First-principles data

## Cd1 Te3 Zn2 [P3m1], at 2 gigapascals
HSE06@PBE results
calculated band gap: 1.60 eV

## Al1 As3 Ga2 [Imm2], under biaxial strain of -2% in the (001) plane
PBE0@PBE results
calculated band gap: 2.44 eV

## BaTi2O5 [C2/m], +3% biaxial strain in the (001) plane
r2SCAN results
calculated band gap: 2.05 eV
observed: unstrained BaTi2O5 (C2): band gap 3.4 eV (single crystal, optical absorption edge)

## Ba2 S3 Zn1 [Pnma], under biaxial strain of -1.5% in the (001) plane
HSE06@PBE results
calculated band gap: 3.00 eV
observed: unstrained Ba2 S3 Zn1 (Pnma): band gap 3.18 eV (powder, optical absorption spectrum)

## S2 Ti1 [P-3m1], under biaxial strain of -1.2% in the (0001) plane
GFN1-xTB (tight binding) results
remark: doubtful: it relaxed to a cell whose proportions differ from the given one's by over 8%
calculated band gap: 0.00 eV
observed: unstrained S2 Ti1 (CdI2 type, P-3m1): band gap 0.3 eV (single crystal)

## 10H-ZnS [P6₃mc], relaxed from P63mc polymorph 1
PBE0@PBE results
calculated band gap: 3.92 eV
observed: ZnS (zincblende, F-43m): band gap 3.8 eV (direct)

## Ge2Sb2Se2Te3 [Cm]
mBJ results
calculated band gap: 0.17 eV

## Hf1 O8 Si1 Sn1 Zr1 [Pmmm], cell parameters taken from HfSnGeSiO₈
PBE+U results
calculated band gap: 1.78 eV

## F8 Nb1 Sb1 [C2/m]
PBE+D3(BJ) results
calculated band gap: 0.00 eV

## Ba1 Hf1 O6 Sr1 Ti1 [F-43m]
LDA results
calculated band gap: 2.33 eV

## S2 Se6 Sn3 Ti1 [P3m1], at 4.5 gigapascals
PBE0 results
calculated band gap: 1.17 eV

## Hf1 O4 Sn1 [Cmmm]
PBE0@PBE results
calculated band gap: 4.65 eV

## In4O4SeS [P-6m2]
PBE0 results
calculated band gap: 0.73 eV

## alpha-CsCl [Pm-3m]
r2SCAN results
calculated band gap: 5.87 eV
observed: band gap 8.3 eV

## NaCl-type CaTe
revPBE results
calculated band gap: 1.50 eV
observed: optical gap 4.1 eV

## orthorhombic perovskite KNbO₃, +2% [100] uniaxial strain, lateral dimensions fixed
PBE results
calculated band gap: 2.13 eV